Calculated properties

With r²SCAN, we obtain for NaCa4Ag2Te6 (R-3m) a density of 4.84 g/cm³, a cohesive energy of 3.49 eV/atom and a states at Fermi level of 0.398 per eV per atom.
With DD-r2SCANH with spin-orbit coupling, we obtain for MgWSiO6 (P312) an excess of the least direct gap over the band gap by DD-r2SCANH of 0.45 eV.
Calculations on BeSiAs2 (Pna21) with HSE06 with spin-orbit coupling yield an excess of the least direct gap over the band gap by HSE06 with spin-orbit coupling of 0.24 eV and a narrowing of HSE06's band gap by spin-orbit coupling of 0.11 eV.
Calculations on La2O2(O2) (C2/m) with PBEsol yield a volume of 15.7 Å³ per atom.
With r²SCAN, we obtain for TaMoN2 (C2/m) a calculated band gap of 0.00 eV.
With r2SCAN+U, at the ground state's structure, we obtain for LuY2AlO6 (P21/c) an estimated depth of Ce³⁺'s 5d level below the conduction band of 0.68 eV.
With r²SCAN, we obtain for ZnV2O6 (C2/m) an electronic permittivity by r2SCAN of 4.84.
With evGW0, we obtain for (CS2)(S12) (R-3m) a calculated band gap of 4.19 eV.
With r²SCAN, we obtain for Li17MnTiTa17O36 (Cm) a formation energy of -2.56 eV per atom.
Calculations on NdSmAl2O6 (R32) with r²SCAN yield a density of 7.03 g/cm³ and an energy above competing phases of 3 meV/atom.
With r2SCANh, we obtain for Ba2In2O5 (Ima2) a calculated least direct gap of 2.13 eV, a density of 6.38 g/cm³ and an energy above competing phases of 0 meV/atom. Measurements on it find an optical gap of 2.94 eV (at an unstated temperature, by diffuse reflectance spectroscopy, on a polycrystal).
With r2SCAN+rVV10, we obtain for the (100) surface of BeGa2Se4 (I-4) a surface energy of 0.68 J/m².